Computed values

[rVV10] ordered GaSe0.5S0.5 (space group P1) (remark: doubtful: it relaxed to a cell whose proportions differ from the given one's by over 8%): volume per atom = 24 Å3/atom
[PET-MAD-S 1.6+D3(BJ) (machine-learned potential)] KHg2InSe4 (space group I222): volume per atom = 30 Å3/atom
[PET-OMAD-S (machine-learned potential)] ordered Cd0.2Zn0.8O (space group R3m): volume per atom = 13 Å3/atom
[PBEsol+SOC] TiWP2 (space group P-3m1): volume per atom = 14 Å3/atom
[AM05] SrCuPb (space group I41md): volume per atom = 27 Å3/atom
[PET-OMat-S (machine-learned potential)] ordered CdS0.8Se0.2 (space group Cm): volume per atom = 27 Å3/atom
[DFT (PBEsol)] SrMgTi2SnO8 (space group Cm): volume per atom = 13 Å3/atom
[r2SCAN+SOC] LaPt2ZnSi2 (space group P-3m1): volume per atom = 18 Å3/atom
[PET-OMAD-S+D3(BJ) (machine-learned potential)] ZnIn2SnN4 (space group I-4): volume per atom = 14 Å3/atom
[PET-MAD-S 1.6 (machine-learned potential)] YZrIn4 (space group F-43m): volume per atom = 23 Å3/atom
[DFT-LDA] W2RuIr (space group I4/mmm): volume per atom = 14 Å3/atom
[HSE06+D3(BJ)] Hf3Se4Te2 (space group P3m1): volume per atom = 25 Å3/atom
[rev-vdW-DF2] NbTeS (space group P2/m): volume per atom = 23 Å3/atom
[HSE06 hybrid DFT] MgTiCu4 (space group Cmmm): volume per atom = 14 Å3/atom
[HSE06 hybrid DFT] Zr4CoPd (space group P4/mmm): volume per atom = 20 Å3/atom
[HSE06 hybrid DFT] V7Re (space group I4/mmm): volume per atom = 13 Å3/atom
[SevenNet-0 (machine-learned potential)] Mn2Fe2Ni (space group I4mm), uniaxially strained by +0.5% along [001]: volume per atom = 11 Å3/atom
[DFT-LDA] Mg3HgO4 (space group P-6m2): volume per atom = 13 Å3/atom
[r2SCAN+D3(BJ)+SOC] MgBeZn4Se2Te4 (space group Cm): volume per atom = 26 Å3/atom
[r2SCAN+D3(BJ)-ATM] Ca8AgPd3 (space group P422): volume per atom = 28 Å3/atom
[rVV10] zinc-blende GaN (space group F-43m): volume per atom = 12 Å3/atom [experiment: GaN (P63mc): volume = 11.52 Å³/atom (diffraction)]
[r2SCAN meta-GGA] FeCoSn4 (space group I422): volume per atom = 19 Å3/atom
[mBEEF] ordered Ga0.5Al0.5O (space group R-3m): volume per atom = 10 Å3/atom
[DFT-LDA] Ta3In (space group P4/mmm): volume per atom = 18 Å3/atom